Simulation summary

## FeCoNi in Imm2
DFT-LDA results
magnetic moment per atom: 1.3 Bohr magnetons per atom
lab value: Fe0.3333Co0.3333Ni0.3333 (alloy, Fm-3m): saturation moment per atom 1.7 μB (5 K, SQUID magnetometry)